Calculated properties

Q: What does DFT (PBE) give for Zr3Si3N8 in R3, No. 146?
A: The computed Eg is 2.45 eV.

Task: estimate the PBE0 result for Pb2TiSnO6 in I4mm, No. 107 (at a pressure of 6 GPa).
Answer: computed Eg 4.33 eV

Q: What does SCAN give for Ag6CSe in P-6m2, No. 187 (at a pressure of 12 GPa)?
A: The computed Eg is 0.00 eV.

Q: What does SCAN give for Cr4MoCAs4 in P3m1, No. 156?
A: The computed Eg is 0.00 eV.

Task: estimate the HSE06@PBE result for ZnO in F-43m, No. 216 (+2% isotropic strain within the (111) plane).
Answer: computed Eg 2.22 eV
Experiment gives unstrained ZnO (zinc blende, F-43m) a band gap of 3.27 eV.

Task: estimate the DFT (PBEsol) result for wurtzite AlP.
Answer: computed Eg 1.84 eV
As measured, AlP (F-43m) has a band gap of 2.45 eV (300 K, indirect).

Task: estimate the HSE06@PBE result for ordered Ga1.5In0.5O3 in Cm, No. 8 (at a pressure of 4 GPa).
Answer: computed Eg 3.19 eV
When Ga1.5In0.5O3 (alloy) is measured, the band gap is 4.55 eV (film).

Task: estimate the PW91 result for HfPbO4 in P-4m2, No. 115 (remark: doubtful: the gap is so narrow that the bands may be crossed or inverted).
Answer: computed Eg 0.13 eV

Task: estimate the PBE+D3(BJ) result for SnSeTe in P-3m1, No. 164 (with the lattice vectors of WSeTe).
Answer: computed Eg 0.00 eV

Q: What does DFT (PBEsol) give for CdZn2SSe2 in Cm (-0.5% uniaxial strain along [100])?
A: The computed Eg is 1.15 eV.

Q: What does GW (G0W0 from PBE) give for Ba2S3 in I4_1md, No. 109 (+4.5% [001] uniaxial strain)?
A: The computed Eg is 3.01 eV.

Q: What does optB88-vdW give for W2Mo2S3Se5 in Cm (+2% biaxial strain in the (100) plane)?
A: The computed Eg is 0.59 eV.

Task: estimate the HSE06@PBE result for M'-YTaO4 (-3% isotropic strain within the (100) plane).
Answer: computed Eg 5.84 eV
In experiments on unstrained YTaO4 (P2/c), the band gap is 5.1 eV (powder, absorption edge and luminescence excitation).

Q: What does PW91 give for Hf2Ti2AlN3 in P-3m1, No. 164 (at a pressure of 16 GPa)?
A: The computed Eg is 0.00 eV.

Task: estimate the HSE03 result for Y2Sc2InN5 in P1, No. 1 (P1 atomic arrangement with 53% mixed pairs).
Answer: computed Eg 1.57 eV

Q: What does hybrid DFT (HSE06) give for ordered Cd0.5Zn0.5S in P-4m2, No. 115?
A: The computed Eg is 2.79 eV.